Simulation summary

HSE06 hybrid DFT gives ordered Cd₀.₄Zn₀.₆S₀.₄Se₀.₆(112̄0) surface [No. 160] (4.0 Å film) an E_vac − E_VBM of 6.52 eV.
As measured, Ba2BiTaO6 (R-3) has a band gap of 3.2 eV (film, 40 nm, optical absorption). r2SCAN meta-GGA gives a Ni-for-Ta substitution in rhombohedral Ba₂BiTaO₆ (1 in 4) a theoretical largest energy gap near the Fermi level of 1.138 eV and a theoretical highest occupied to lowest unoccupied eigenvalue gap of 0.000 eV.
r2SCAN+D3(BJ)-ATM gives a neutral Mg vacancy in MgHfO3 [R-3] (70-atom cell, from the pure elements) a formation enthalpy of 10.15 eV.
MS1 predicts that Pd₃Sb₂S₂ [No. 199] has a density of states within about 0.4 eV of the Fermi energy of 0.261 states/eV per atom.
r2SCAN meta-GGA gives RhCo₂Ni [No. 139] a V/N of 11.8 Å^3/atom.
rMS-RPBEl predicts that a Li-for-Pd substitution (site 2 of 2) in WPd₃ [No. 139] (6.67% Li) has a density of states within about 0.4 eV of the Fermi energy of 0.641 states/eV per atom.
DFT (PBEsol) predicts that VRhSb(110) surface [No. 216] (4.2 Å film) has an average distance from each atom to its closest neighbor of 2.403 Å, a vertical distance between the film's topmost and bottommost nuclei of 2.671 Å and a minimum distance between any two atoms of 2.299 Å.
OFR2 predicts that NaTlO2 [I41/amd] has a theoretical direct gap Eg,dir of 1.646 eV.
BEEF-vdW predicts that a Bi-for-Ta substitution in CuAl2-type Ta₂Ni [No. 140] (1 in 16) (remark: doubtful: it includes the strain energy of another functional's geometry) has a substitutional energy of 1.67 eV.
MACE-MPA-0 (machine-learned potential) gives a neutral Cd vacancy (site 5 of 5) in Cd5ZnS5Te [P3m1] (36-atom cell, from the pure elements) a formation enthalpy of 1.19 eV.
HSE06 hybrid DFT predicts that the (110) surface of Ba4SbBr5 [C2/m] (4.7 Å film) has a theoretical band gap of 1.54 eV.
r2SCAN meta-GGA predicts that Mg₆YAg₄ [No. 187] has a unit-cell parameter a of 8.561 Å and a c-axis lattice parameter of 3.669 Å.
SevenNet-0 (machine-learned potential) gives Sc substituting for Ti (8-fold site) in Ti5Sb3 [P63/mcm] (1 in 20) a substitutional energy of -0.29 eV.
HSE06 hybrid DFT gives PdPtAuZn [No. 139] (remark: doubtful: it includes the strain energy of another functional's geometry) a mixing enthalpy with respect to P4/mmm Pd₂AuZn and P4/mmm Pt₂AuZn of -4.949 meV atom⁻¹.
EAM (force field) gives Ti₃MoAl₂(101̄0) surface [No. 164] (15.4 Å film) a surface energy of 1.34 J/m^2.
r2SCAN+SOC gives WAlO₄ [No. 65] a density of states within about 0.4 eV of the Fermi energy of 0.172 states/eV per atom.
rev-vdW-DF2 predicts that TaNb₂(001) surface [No. 139] (9.8 Å film) (remark: doubtful: it includes the strain energy of another functional's geometry) has a surface energy of 2.58 J/m^2.
HSE06+D3(BJ) predicts that a Cl-for-S substitution in ordered Sn₀.₆Ge₀.₄S₀.₄Se₁.₆ [No. 164] (1 in 6) has a substitutional energy of 0.20 eV.
PET-OMat-S (machine-learned potential) gives ordered Ba₀.₅Sr₀.₅Ga₃Al₀.₂₅In₀.₇₅ [No. 107] a bulk modulus K of 43 GPa.
r2SCAN meta-GGA predicts that a neutral vacancy on the Ca sublattice (4-fold site) in Ca₅Ge₃ [No. 140] (32-atom cell) has a mean radial displacement of the defect's first coordination shell (positive outward) of 0.100 Å and a largest displacement of a host atom of 0.219 Å.
HSE06 hybrid DFT predicts that a neutral vacancy on the Zn sublattice (site 2 of 4) in ordered Cd₀.₅Zn₀.₅Se₀.₅Te₀.₅ [No. 1] (32-atom cell) has a theoretical largest energy gap near the Fermi level of 1.588 eV and a theoretical highest occupied to lowest unoccupied eigenvalue gap of 0.000 eV.
HSE06 hybrid DFT gives an Al-for-Zn substitution in Mg₃Y₃AgCuZn [No. 143] (1 in 6) a substitutional energy of -0.28 eV.
HSE06 hybrid DFT gives the (11-20) surface of Sc4Au3In [R-3m] (12.0 Å film) a density of states within about 0.2 eV of the Fermi energy of 0.566 states/eV per atom.
rev-vdW-DF2 predicts that a (010)-oriented film of La₃Bi₇ (about 13 Å thick, with Sb for the outermost Bi) has a work function φ of 3.64 eV.
DFT (PBEsol) predicts that Mg₂CdN₂(110) surface [No. 139] (8.8 Å film) has an E_vac − E_VBM of 4.23 eV.
DFT (PBEsol) predicts that CaCoGa₄(001) surface [No. 51] (6.8 Å film) has a work function φ of 3.24 eV.
r2SCAN+D3(BJ)-ATM predicts that O substituting for N (site 1 of 5) in ScInAl2N4 [R-3m] (12.5% O) has a theoretical largest energy gap near the Fermi level of 0.300 eV and a theoretical highest occupied to lowest unoccupied eigenvalue gap of 0.000 eV.
HSE06 hybrid DFT predicts that a S-for-Cl substitution (site 2 of 2) in Na₂CaPbCl₆ [No. 146] (1 in 18) has a substitutional energy of 2.97 eV.
DFT (PBEsol) predicts that a Se-for-S substitution in Pd₃In₂S₂ [No. 166] (1 in 8) has a substitutional energy of 0.17 eV.
HSE06 hybrid DFT gives a neutral vacancy on the N sublattice (next to 1 Nb, 1 Ta and 4 Zr) in ordered ZrTa₀.₂₅Nb₀.₇₅N₂ [No. 38] (32-atom cell, from the pure elements) (remark: doubtful: it includes the strain energy of another functional's geometry) a formation enthalpy of 3.09 eV.
HSE12 gives a (101)-oriented film of PtIn₂ (about 11 Å thick, with Al for the outermost In) (remark: doubtful) a density of states within about 0.2 eV of the Fermi energy of 0.387 states/eV per atom.
DFT (PBEsol) predicts that a Ca-for-Lu substitution in scheelite-type lutetium vanadate [No. 88] (1 in 4) has a net spin magnetization integrated over the cell of 0.921 Bohr magnetons and a maximum atom-resolved spin moment of 0.082 Bohr magnetons.